Simulation summary

ecandrewsite (zinc metatitanate), silver incorporated on the zinc sublattice, 1-in-8 replacement; DFT (LDA); computed maximum gap around the Fermi energy: 2.096 eV; computed E_LUMO − E_HOMO: 0.000 eV [lab value: undoped ZnTiO3 (R-3): band gap = 3.1 eV]
Pb4Sn4Se3Te5 (Cm); DFT-HSE06; computed maximum gap around the Fermi energy: 0.559 eV; computed E_LUMO − E_HOMO: 0.559 eV
monoclinic barium bismuthate (C2/m), tungsten incorporated on the bismuth sublattice (site 2 of 2), 1-in-6 replacement; DFT-HSE06; computed maximum gap around the Fermi energy: 0.588 eV
WZ indium arsenide; HISS; computed maximum gap around the Fermi energy: 0.925 eV; computed E_LUMO − E_HOMO: 0.925 eV [lab value: InAs (wurtzite, P63mc): band gap = 0.44 eV (nanostructure, 300 K, polarized photocurrent spectroscopy)]
MgCd4Zn3S8 (P3m1), indium incorporated on the zinc sublattice (site 3 of 3), x_In = 16.7%; DD-r2SCANH; computed maximum gap around the Fermi energy: 0.761 eV; computed E_LUMO − E_HOMO: 0.000 eV
Al4CN2O (I-42m); DD-RSH-CAM; computed maximum gap around the Fermi energy: 3.795 eV; computed E_LUMO − E_HOMO: 3.795 eV
wolframite-type magnesium tungstate, cobalt incorporated on the tungsten sublattice, x_Co = 12.5%; DFT-PBEsol (remark: doubtful); computed maximum gap around the Fermi energy: 0.765 eV [lab value: undoped MgWO4 (wolframite, monoclinic, P2/c): band gap = 4.06 eV]
alpha-silver gallium oxide, mercury incorporated on the silver sublattice, x_Hg = 14.3%; SCAN+rVV10; computed maximum gap around the Fermi energy: 0.414 eV; computed E_LUMO − E_HOMO: 0.000 eV [lab value: undoped AgGaO2 (3-layer polytype, R-3m): band gap = 2.5 eV (powder, diffuse reflectance)]
CdZn2Se3 (I-4m2), Ag substituting for Cd, 1 in 5; DD-r2SCANH; computed maximum gap around the Fermi energy: 1.808 eV; computed E_LUMO − E_HOMO: 0.000 eV
BaSrNCl (R3m); DFT-PBEsol; computed maximum gap around the Fermi energy: 1.460 eV; computed E_LUMO − E_HOMO: 1.460 eV
zirconium germanate (I41/amd), sulfur incorporated on the oxygen sublattice, 1-in-24 replacement; HSEsol; computed maximum gap around the Fermi energy: 4.953 eV; computed E_LUMO − E_HOMO: 4.953 eV
PbSnSSe (R3m), neutral sulfur self-interstitial, cell size N_atoms = 32; PBE0; computed maximum gap around the Fermi energy: 0.502 eV; computed E_LUMO − E_HOMO: 0.502 eV
Na4AgI5 (R-3m), neutral Na vacancy (site 2 of 2), 30-atom cell; DFT-PBEsol (remark: doubtful: the moment doesn't fit the electron count, so bands are partly filled on this k-mesh); computed maximum gap around the Fermi energy: 2.644 eV; computed E_LUMO − E_HOMO: 0.000 eV
InGa2P3 (P3m1), neutral gallium vacancy (site 1 of 4), cell size N_atoms = 36; DFT-PBEsol (remark: doubtful); computed maximum gap around the Fermi energy: 0.656 eV
Zn6S3Se2Te (Cm), phosphorus incorporated on the sulfur sublattice (site 2 of 3), 1-in-9 replacement; DFT-PBEsol; computed maximum gap around the Fermi energy: 1.177 eV; computed E_LUMO − E_HOMO: 0.000 eV
InGaAl4As6 (Cm), neutral arsenic vacancy (site 1 of 6), cell size N_atoms = 36; HISS; computed maximum gap around the Fermi energy: 0.798 eV; computed E_LUMO − E_HOMO: 0.683 eV; M_tot per cell: 1 μ_B; largest atomic spin magnetic moment: 0.196 μ_B
KBi2SbO6 (R3), arsenic incorporated on the antimony sublattice, 1-in-4 replacement; r2SCAN+SOC (remark: doubtful: the cells may differ in a second way, such as a distortion that only some of them made, so their differences needn't come from the stated change); computed maximum gap around the Fermi energy: 2.934 eV; computed E_LUMO − E_HOMO: 2.934 eV
Sr2ZnNSb (P21/m); DFT-HSE06; computed maximum gap around the Fermi energy: 1.036 eV; computed E_LUMO − E_HOMO: 1.036 eV
Hf3TiS5Se3 (Cm), bromine incorporated on the selenium sublattice (next to 2 Hf and 1 Ti), 1-in-9 replacement; HSE06+D3(BJ); computed maximum gap around the Fermi energy: 1.165 eV; computed E_LUMO − E_HOMO: 0.000 eV
orthorhombic perovskite potassium niobate; optB88-vdW; computed maximum gap around the Fermi energy: 2.125 eV; computed E_LUMO − E_HOMO: 2.125 eV
Sb6SeTe8, neutral tellurium vacancy (site 2 of 4) in a sheet, cell size N_atoms = 30; LAK; computed maximum gap around the Fermi energy: 0.778 eV; computed E_LUMO − E_HOMO: 0.778 eV
21R-silicon carbide; PBE0; computed maximum gap around the Fermi energy: 3.476 eV; computed E_LUMO − E_HOMO: 3.476 eV [lab value: band gap = 2.86 eV (21R, 4.2 K, indirect, exciton gap (exciton binding energy not added))]
Hg3ZrSe2Cl6 (P21/c), cadmium incorporated on the mercury sublattice (site 1 of 2), 1-in-6 replacement; HSE06+D3(BJ); computed maximum gap around the Fermi energy: 3.580 eV; computed E_LUMO − E_HOMO: 3.580 eV
Ga3Al3P4As2 (Cm), neutral aluminum vacancy (next to 4 P), cell size N_atoms = 36; r2SCAN+D3(BJ)-ATM (remark: doubtful: the moment doesn't fit the electron count, so bands are partly filled on this k-mesh); computed maximum gap around the Fermi energy: 1.433 eV; computed E_LUMO − E_HOMO: 0.000 eV